Computed values

PET-OMat-S (machine-learned potential) gives FePt4Pd4 (I4/mmm) a C44 of 100.4 GPa, a Voigt-Reuss-Hill Poisson ratio ν_VRH of 0.313, a longitudinal acoustic velocity (polycrystalline average) of 4.019 km/s, a vt (polycrystal) of 2.098 km/s and a θD from elastic constants of 283.5 K.

rev-vdW-DF2 predicts that Ti2ZrSe5Te (P3m1) (-3% (0001) biaxial strain) has a mean atomic volume of 23 Å3/atom.

Measurements on Cu3Se2 (P-421m) find a volume of 17.56 Å³/atom (diffraction). DFT (PBEsol) gives Cu3Se2 (R32) a mean atomic volume of 16 Å3/atom.

MACE-MPA-0 (machine-learned potential) predicts that ZrNiSi3 (P2/m) has a lowest optical phonon frequency at Γ (imaginary shown as negative) of 38.94 1/cm.

Experiment gives GdOCl (P4/nmm) a formation enthalpy of -980.7 kJ/mol (powder, average of published experimental values). HSE06 hybrid DFT gives PbFCl-type gadolinium oxide chloride (remark: doubtful: it includes the strain energy of another functional's geometry) a formation energy of -3.2 eV/atom.

SevenNet-l3i5 (machine-learned potential) gives Pb4MgSeTe4 (I4/mmm) a C44 of 9.32 GPa, a Voigt-Reuss-Hill Poisson ratio ν_VRH of 0.270, a longitudinal acoustic velocity (polycrystalline average) of 2.869 km/s, a vt (polycrystal) of 1.611 km/s and a θD from elastic constants of 166.1 K.

r²SCAN+rVV10 predicts that Mo3S5Se (R3) has a mean atomic volume of 19 Å3/atom.

HSE06 hybrid DFT predicts that Hf3C2N (P-3m1) has a mean atomic volume of 12 Å3/atom.

r2SCAN meta-GGA predicts that BaSrS2O8 (P-3m1) has a C33 of 80.66 GPa, a C44 of 30.53 GPa, a Voigt-Reuss-Hill Poisson ratio ν_VRH of 0.323, a longitudinal acoustic velocity (polycrystalline average) of 4.919 km/s, a vt (polycrystal) of 2.515 km/s and a θD from elastic constants of 326.9 K.

PET-MAD-S 1.6 (machine-learned potential) gives Ga3B4N6As (R3m) a mean atomic volume of 9 Å3/atom.

DFT (PBEsol) predicts that Sb4GaP3As2 (Cm) (same cell size and shape as In4GaP3As2) has an electronic DOS in a window of about ±0.2 eV centered on the Fermi energy of 0.257 states/eV per atom.

DFT (PBEsol) gives Heusler ZrRh2Sn a computed energy band gap of 0.0 eV.

MACE-MPA-0 (machine-learned potential) predicts that Ba3TaS6 (C2/m) has a K0 of 42 GPa.

PET-OMat-S (machine-learned potential) gives Ru2CuAl4 (I4/mmm) a mean atomic volume of 15 Å3/atom.

r²SCAN+D3(BJ) gives C5H10N2O2 (C2/c) a directional harmonic mean hole mass ⟨1/mh*⟩⁻¹ of 3.712 m_0.

HSE06 hybrid DFT predicts that Ta6CrOsRu4 (Immm) (at 3 gigapascals) has a mean atomic volume of 15 Å3/atom.